First-principles data

LDA gives the CsCl-type RuSi (110) surface (16.5 Å thick) (remark: doubtful: it includes the strain energy of another functional's geometry) a surface energy of 1.99 J m⁻².

PBE predicts that neutral H_i in rocksalt ZrN (32-atom simulation cell) has an average DOS within approximately ±0.4 eV of the Fermi level of 0.314 states/eV per atom.

PBE+D3(BJ) predicts that a sheet of ordered MoS0.5Se1.5 [P2/m] (2-layer-thick film) has an average distance from each atom to its closest neighbor of 2.463 Å, a vertical distance between the top and bottom atoms of 9.806 Å and an average interlayer spacing of 6.366 Å.

PBEsol predicts that a neutral O interstitial in Mo [Im-3m] (54-atom cell) has an average DOS within approximately ±0.4 eV of the Fermi level of 0.641 states/eV per atom.

r²SCAN predicts that the half-Heusler MgAgSb (110) surface (4.6 Å thick) has an average DOS within approximately ±0.2 eV of the Fermi level of 0.087 states/eV per atom.

PBEsol gives the α-Ta (110) surface (9.3 Å thick) an electron work function of 4.91 eV. In experiments on the (110) surface of Ta (Im-3m), the work function is 4.8 eV (single crystal, (110) face, linear temperature fit extrapolated to 0 K, thermionic emission).

PBE predicts that a (010) film of WGeSi (thickness ≈ 8 Å, indexed as {001} in the underlying tetragonal cell, Pt substituted for the outermost Ge) has an average DOS within approximately ±0.2 eV of the Fermi level of 0.685 states/eV per atom.

PET-OMat-S (machine-learned potential) predicts that SnSi5Ge6 [P3m1] has a formation energy per atom of 0.06 eV/atom.

PBEsol gives the Ag2CuIn (11-20) surface [P3m1] (8.9 Å thick) (remark: doubtful) an average DOS within approximately ±0.2 eV of the Fermi level of 0.410 states/eV per atom.

PW91 gives the AuCuSn2 (010) surface [Imm2] (16.0 Å thick) an electron work function of 4.26 eV.

PBE predicts that the ordered Zr0.5Ti0.5Si2 (010) surface [Amm2] (3.6 Å thick) has a surface energy of 1.93 J m⁻².

LAK gives Se substituting for Br in Mg2VBr6 [P-31m] (16.7% Se) a total spin moment ms of the cell of 2 μ_B and a largest local magnetic moment (spin contribution) of 2.350 μ_B.

r²SCAN gives a neutral S vacancy (next to 2 Cd and 2 Mg) in MgCd5S3Te3 [Pm] (24-atom cell) a computed widest band gap in the vicinity of the Fermi level of 1.369 eV and a computed E_gap (HOMO-LUMO) of 1.369 eV.

PET-MAD-S 1.6 (machine-learned potential) predicts that a sheet of SnPt4Se10 [C2/m] (number of layers: 1) (remark: doubtful: it includes the strain energy of another functional's geometry) has a formation energy per atom of -0.43 eV/atom.

PBE predicts that Ag [Fm-3m] has an average DOS within approximately ±0.4 eV of the Fermi level of 0.290 states/eV per atom, a Voigt–Reuss–Hill shear modulus of 27.97 GPa, a polycrystalline Young's modulus (Hill) of 76.14 GPa, a C11 of 111.6 GPa, a C12 of 81.17 GPa and a C44 of 42.02 GPa. Measurements on it find a shear modulus of 30.3 GPa (fcc), a Young's modulus of 80 GPa (fcc), a C11 of 124 GPa (fcc, 298 K), a C12 of 93.67 GPa (300 K, adiabatic) and a C44 of 46 GPa (cubic, single crystal, 298 K).

PBE gives a (100) film of GaAl2As3 (slab thickness ca. 8 Å, Miller indices {110} in the underlying cubic lattice, Sb substitution at the outermost As positions) a conduction band minimum below the vacuum level of 4.03 eV.

PBE gives Pb7S6Se [C2/m] a formation energy per atom of -0.56 eV/atom.

PET-OMat-S (machine-learned potential) gives neutral Hf_Nb in Hf3Nb2Ga3 [P6_3/mcm] (32-atom supercell, referenced to the pure elements) a ΔEf of 0.00 eV.

revTPSS predicts that a sheet of ordered Sn0.75Ge0.25O [P2_1] (2-layer-thick film) (remark: doubtful) has a valence band maximum below the vacuum level of 4.71 eV.

PET-OMat-S (machine-learned potential) gives Y substituting for Nb in NbSi3C4 [P3m1] (1 in 4) a ΔE_sub of 0.51 eV.

PBE+D3 predicts that the (11-20) surface of GaAlN2 [P3m1] (4.7 Å film) has a computed direct gap Eg,dir of 1.606 eV.

r²SCAN gives a sheet of ordered PtSe1.5Te0.5 [P3m1] (number of layers: 1) (remark: doubtful) a conduction band minimum below the vacuum level of 5.09 eV.

r²SCAN predicts that the C40 NbSi2 (0001) surface [P6_422] (6.6 Å thick) has a computed bandgap energy of 0.00 eV. In the lab, bulk NbSi2 (P6222) shows a band gap of 0 eV (a metal, no gap).

PBEsol predicts that Cd6Se3TeS2 [Cm] has an average electron effective mass of 0.06 mₑ.